Calculated properties

SrZn2Sb2 (P-3m1) by DFT (PBE) → cell volume per atom 27.9 Å3/atom [expt.: volume 27.06 Å³/atom (diffraction)]
Na4SeS (P4/mmm, #123) by DFT (r2SCAN) → cell volume per atom 24.5 Å3/atom
rock-salt YS (Fm-3m) by r2SCAN+D4 → cell volume per atom 20.9 Å3/atom [expt.: volume 20.65 Å³/atom (diffraction)]
MnBa3O4 (Fm-3m, #225) by DFT (r2SCAN) → cell volume per atom 19.0 Å3/atom
Sn3Ni2Y12 (I4/mmm, #139) by DFT (r2SCAN) → cell volume per atom 27.8 Å3/atom
PdSrO3 (Cmcm, #63) by DFT (PBE) → cell volume per atom 12.6 Å3/atom
WCs2O4 (Fddd, #70) by r2SCAN+rVV10 → cell volume per atom 24.3 Å3/atom
YbCrTeO6 (P-31c) by r2SCAN+U → cell volume per atom 12.0 Å3/atom